Computed values

Formula; Space group; System; Method; Remark; Result; experiment
AsMg3P; Pmm2; (001) in-plane biaxial strain of +3%; r2SCAN; -; volume 23.8 Å³/atom; -
AsBiMnV; P3m1; using the MnVAsSb cell parameters; WC; -; "density of states within about 0.2 eV of the Fermi level 0.687 states/eV per atom; mean Fermi velocity 2.283 10⁵ m/s; spin polarisation near the Fermi level 4.50 %; largest spin moment on one atom 2.541 μB"; -
MoSe2 (molybdenum diselenide); -; nanosheet; PBEsol; -; work function 5.07 eV; -
Ag9InSbSn; P4mm; -; PBE; -; volume 19.4 Å³/atom; -
TiSiO4 (titanium orthosilicate); P-6m2; uniaxial [1-100] strain of +2%; LDA; -; volume 20.1 Å³/atom; -
Mg3PSb; P3m1; P = 4 GPa; PBEsol; -; volume 21.0 Å³/atom; -
BaPtSb; P-6m2; -; r2SCAN; -; energy of formation -1.09 eV/atom; -
Ga5In3Se8; -; nanosheet, -2% in-plane biaxial strain; LDA; doubtful; ionization energy 6.00 eV; -
InGaSeTe2; R3m; -; rVV10; -; "density 6.048 g/cm³; mean distance to the nearest neighbour 2.885 Å; lattice constant a 4.191 Å; lattice constant c 28.09 Å; mean distance from the Ga site to its 6 nearest neighbours 2.904 Å"; -
AlGaTe3; Cm; -; PBEsol; -; energy of formation -0.25 eV/atom; -
Co2Ge3Ni2Si; Pm; (001) in-plane biaxial strain of -0.8%; PBEsol; -; "density of states within about 0.2 eV of the Fermi level 0.371 states/eV per atom; energy relative to the unstrained cell 1.596 meV/atom; mean in-plane stress, positive in tension -2.346 GPa"; -
N6Nb4TaZr; C2/m; P = 2.5 GPa; r²SCAN+rVV10; -; density of states within about 0.4 eV of the Fermi level 0.290 states/eV per atom; -
Al2As4Ga3P; R3m; -; PBE+D3(BJ); -; volume 22.4 Å³/atom; -
MnPtNi6; Fm-3m; -; PBEsol; -; "density 11.04 g/cm³; mean distance to the nearest neighbour 2.520 Å; lattice constant a 7.128 Å; mean distance from the Mn site to its 12 nearest neighbours 2.520 Å"; -
Ca3WO6 (tricalcium tungstate); R-3; -; rSCAN; doubtful: it includes the strain energy of another functional's geometry; energy of formation -3.07 eV/atom; Ca3WO6 (P21/c): formation enthalpy = -2933 kJ/mol (298 K)
FeRuSe4; P2/m; -; r2SCAN; -; volume 17.5 Å³/atom; -
Bi3GeSbTe7; P3m1; P = 4 GPa; rev-vdW-DF2; doubtful: the gap is so narrow that the bands may be inverted; hole mass (harmonic mean over directions) 0.024 m_e; -
rock-salt scandium bismuthide; Fm-3m; -; PET-MAD-S 1.6 (machine-learned potential); without LO-TO splitting; top optical phonon 180 cm-1; -
MoW; P2/m; (001) in-plane biaxial strain of +1%; PBEsol; -; "longest distance from Mo to its first shell of neighbours 2.751 Å; strain normal to the (001) plane -0.841 %"; -
hexagonal diamond silicon; P63/mmc; -; Stillinger-Weber (force field); -; volume 20.0 Å³/atom; Si (Fd-3m): volume = 20.02 Å³/atom (diffraction)
SrHCl; P4/nmm; -; r²SCAN+rVV10; -; volume 19.3 Å³/atom; volume = 19.55 Å³/atom (diffraction)
WMoS2Se2; -; sheet, +2.25% biaxial strain in its plane; HSE06@PBE; -; electron affinity 3.78 eV; -
Mg2N4SiSn; I-4; -; PBEsol; -; energy of formation -0.85 eV/atom; -
Ca2GaSb; Amm2; -; PBEsol; -; energy of formation -0.73 eV/atom; -
KLiTe; P4/nmm; (001) in-plane biaxial strain of -1.5%; LDA; doubtful; hole mass (harmonic mean over directions) 0.709 m_e; -
CaMg2N2; P-3m1; -; PBEsol; -; "elastic constant C13 56.03 GPa; elastic constant C33 175.1 GPa; elastic constant C44 92.98 GPa; Poisson's ratio (Hill average) 0.210; longitudinal speed of sound in a polycrystal 8.430 km/s; transverse speed of sound in a polycrystal 5.109 km/s"; -
Ga2TeSe; P3m1; -1.6% uniaxial strain along [11-20]; PBE+D3(BJ); -; volume 26.9 Å³/atom; -
CrHf4N6Nb; P-3m1; uniaxial [0001] strain of -1.2%; r²SCAN+rVV10; -; "density of states within about 0.4 eV of the Fermi level 0.292 states/eV per atom; spin polarisation near the Fermi level -6.63 %; largest spin moment on one atom 2.085 μB"; -
SrCaCr2Bi4; P4mm; -; PBE; "not the ground state; doubtful"; lattice constant c 10.92 Å; -
Ga2InP3; P3m1; (0001) in-plane biaxial strain of +1.5%; PBEsol+D3(BJ); -; "hole mass (harmonic mean over directions) 0.193 m_e; energy relative to the unstrained cell 5.122 meV/atom; mean in-plane stress, positive in tension 2.501 GPa"; -
Ga2InO6Sc; R3; (0001) in-plane biaxial strain of +0.8%; PBE; -; computed band gap 2.48 eV; -
GeSiC2; P3m1; -; HSE06@PBE; -; computed smallest direct gap 3.663 eV; -